Simulation summary

At the DFT (r2SCAN) level, a neutral vacant manganese site (next to 4 Fe and 8 Ni) in Mn2Fe3Ni3 [P4mm] (periodic cell with 32 atoms) shows a mean outward displacement of first-shell atoms from the defect site of -0.053 angstrom and a greatest distance moved by any host atom of 0.085 angstrom.

According to DFT (PBEsol), a neutral vacant cadmium site (site 3 of 3) in Cd3InAlO6 [R3m] (periodic cell with 33 atoms) (remark: doubtful: the moment doesn't fit the electron count, so bands are partly filled on this k-mesh) has a total spin moment per cell of 1.75 μ_B and a largest local spin magnetic moment μ_spin of 0.312 μ_B.

Experiment gives AlN (Fm-3m) a = 4.045 Å (powder). At the DFT (r2SCAN) level, AlN [Fm-3m] shows an a-axis lattice constant of 4.038 angstrom.

At the r2SCAN+SOC level, the (110) facet of CoNi2B [Cmcm] (d_slab = 5.2 Å) (remark: doubtful: it includes the strain energy of another functional's geometry) shows a specific surface energy of 2.55 J m⁻².

According to DFT (r2SCAN), substitutional oxygen on the nitrogen site (next to 4 Ti and 2 Zr) in ZrTi2MoN2 [P2/m] (on 1 of 8 sublattice sites) has an average DOS within approximately ±0.4 eV of the Fermi level of 0.480 states/eV per atom.

At the DFT (PBEsol) level, the (10-10) facet of La3Sb2S [P-3m1] (d_slab = 7.7 Å) shows an average DOS within approximately ±0.2 eV of the Fermi level of 0.698 states/eV per atom.

According to hybrid DFT (HSE06), NiSiO3 (nickel metasilicate) [C2/c] has a largest local spin magnetic moment μ_spin of 1.770 μ_B.

At the DFT (r2SCAN) level, the (11-20) facet of Th2N2Se [P-3m1] (d_slab = 4.0 Å) shows a specific surface energy of 1.12 J m⁻².

According to hybrid DFT (HSE06), the (100) facet of SrAuCuGe2 [I-4m2] (d_slab = 10.9 Å) has a computed band gap E_g of 0.00 eV.

According to r2SCAN+D3(BJ)-ATM, substitutional sulfur on the chlorine site in Ba3In2O5Cl2 [I4/mmm] (on 1 of 4 sublattice sites) (remark: doubtful: the moment doesn't fit the electron count, so bands are partly filled on this k-mesh) has a total spin moment per cell of 0.745 μ_B and a largest local spin magnetic moment μ_spin of 0.385 μ_B.

According to DFT (r2SCAN), CuGa4AlO8 [F-43m] has an a-axis lattice constant of 8.271 angstrom.

At the HISS level, the (10-10) surface of Rh2Al3 [P-3m1] (10.8 Å film) (remark: doubtful: it includes the strain energy of another functional's geometry) shows a specific surface energy of 2.06 J m⁻².

At the r2SCAN+SOC level, a neutral lead antisite on the sulfur site (site 3 of 3) in Pb8S5SeTe2 [P2/m] (32-atom supercell, elemental reference states) (remark: doubtful: it includes the strain energy of another functional's geometry) shows a formation enthalpy of 2.38 eV.

At the DFT (r2SCAN) level, CuGeAsSe [R3m] shows an average DOS within approximately ±0.2 eV of the Fermi level of 0.130 states/eV per atom.

At the DFT (PBEsol) level, the (0001) facet of Ta2Mo3 [R-3m] (d_slab = 13.9 Å) shows a specific surface energy of 3.73 J m⁻².

According to DFT (r2SCAN), Li substituting for Na in NaLaTl2I6 [R3] (1 in 4) has a computed max. energy gap near E_F of 3.300 eV and a computed energy of the lowest unoccupied state relative to the highest occupied state of 3.300 eV.

At the r2SCANh level, Cu4SiGeSe6 [Cm] shows a computed band gap E_g of 1.11 eV.

At the DFT (LDA) level, the (101) facet of K2OsO2Cl4 [I4/mmm] (d_slab = 5.4 Å) shows an EA of 4.51 eV.

According to r2SCAN-L, a neutral vacant nitrogen site (site 1 of 4) in NbW2AlN4 [Pm] (periodic cell with 32 atoms) (remark: doubtful: the average over energy may be far from the value at the Fermi level itself, and can even change the other way) has an average DOS within approximately ±0.4 eV of the Fermi level of 0.391 states/eV per atom.

According to hybrid DFT (HSE06), the (001) facet of InNiO3 [Pnma] (d_slab = 7.6 Å) has a largest local spin magnetic moment μ_spin of 1.028 μ_B.

According to DFT (r2SCAN), a neutral vacant hafnium site (site 1 of 3) in Hf5Te8 [C2/m] (periodic cell with 26 atoms) has an average DOS within approximately ±0.4 eV of the Fermi level of 0.360 states/eV per atom.

At the hybrid DFT (HSE06) level, substitutional antimony on the germanium site (site 1 of 5) in SnSi6C2Ge5 [P1] (on 1 of 10 sublattice sites) shows an average DOS within approximately ±0.4 eV of the Fermi level of 0.104 states/eV per atom.

At the rVV10 level, a two-dimensional crystal of YInSe3 [R3m] (1 monolayer) (remark: doubtful) shows an EA of 4.76 eV.

According to DFT (PBEsol), a neutral O vacancy (site 2 of 3) in SrPbSn2O6 [Imm2] (30-atom cell, from the pure elements) has a formation enthalpy of 3.92 eV.

At the HSE06+D3(BJ) level, substitutional sulfur on the selenium site in Sb3Se2 [R-3m] (on 1 of 14 sublattice sites) shows an average DOS within approximately ±0.4 eV of the Fermi level of 0.425 states/eV per atom.

According to DFT (r2SCAN), LiLuTe2 [R-3m] has a heat of formation of -1.46 eV per atom.

According to SevenNet-0 (machine-learned potential), Nb5MoPt2 [P-4m2] has an atomic volume of 17.3 Å^3/atom.

According to SCAN+rVV10, the (110) facet of NbPd2 [I4/mmm] (d_slab = 4.7 Å) (remark: doubtful: it includes the strain energy of another functional's geometry) has a specific surface energy of 2.05 J m⁻².

According to mTASK, the (010) facet of TiNb2Mo6 [P-1] (d_slab = 13.3 Å) has an average DOS within approximately ±0.2 eV of the Fermi level of 0.702 states/eV per atom.

At the PBEsol+DMFT level, Co5NiSe8 [I-4m2] shows a largest persistent d-electron local moment in the paramagnet of 0.525 μ_B and an instantaneous d-shell moment (maximum over sites) of 1.576 μ_B.

According to SevenNet-0 (machine-learned potential), substitutional arsenic on the silicon site in Ti6Ge2Si [P31m] (on 1 of 6 sublattice sites) has a ΔE_sub of -0.53 eV.

At the DFT (r2SCAN) level, a neutral vacant silicon site in UOs2Si2 [C2/m] (periodic cell with 30 atoms) shows an average DOS within approximately ±0.4 eV of the Fermi level of 0.702 states/eV per atom, a spin polarization around the Fermi energy of 3.77 %, a total spin moment per cell of 0.654 μ_B and a largest local spin magnetic moment μ_spin of 2.185 μ_B.